formula; space group; system; method; remark; result; experiment
gamma-triphosphorus pentanitride; Imm2; -; DFT-r2SCAN; -; "lattice parameter a 2.611 angstrom; lattice constant b 12.90 angstrom; lattice constant c 4.420 angstrom; ρ 3.635 g/cm3; nearest-neighbor distance averaged over all atoms 1.658 angstrom"; a = 2.617 Å (powder, synchrotron XRD, on the paper's own axes), density = 3.65 g/cm³ (γ)
orthorhombic BaPbHf2O6; Amm2; -; SevenNet-0 (machine-learned potential); -; minimum optical phonon frequency ω_min at the Γ point (imaginary modes negative) 29.71 cm-1; -
SnWO5; I4mm; -; DFT-PBE; -; conduction-band effective mass 1.00 m_e; -
rhombohedral CaCdC2O6; R-3; +1% biaxial strain parallel to (10-10); PET-OMat-S (machine-learned potential); -; average volume per atom 12.5 Å3/atom; -
orthorhombic Al3PAs2; Cmc21; uniaxial strain ε = +1.5% along [010]; HSE06@PBE; -; calculated band gap 2.32 eV; -
antiperovskite Mn3GaC; Pm-3m; in the unit cell of Mn3AlC; DFT (LDA); -; net spin moment 0.83 μB/atom; unstrained Mn3GaC (cubic perovskite, Pm-3m): saturation moment per atom = 0.852 μB (ferromagnetic cubic phase)
beta-antimony tetroxide; C2/c; uniaxial strain ε = -3% along [100]; DFT-PBEsol; without LO-TO splitting; top zone-centre optical mode 761 cm-1; -
cubic Co21B6Sb2; Fm-3m; -; DFT-PBE; -; E_form -0.18 eV per atom; -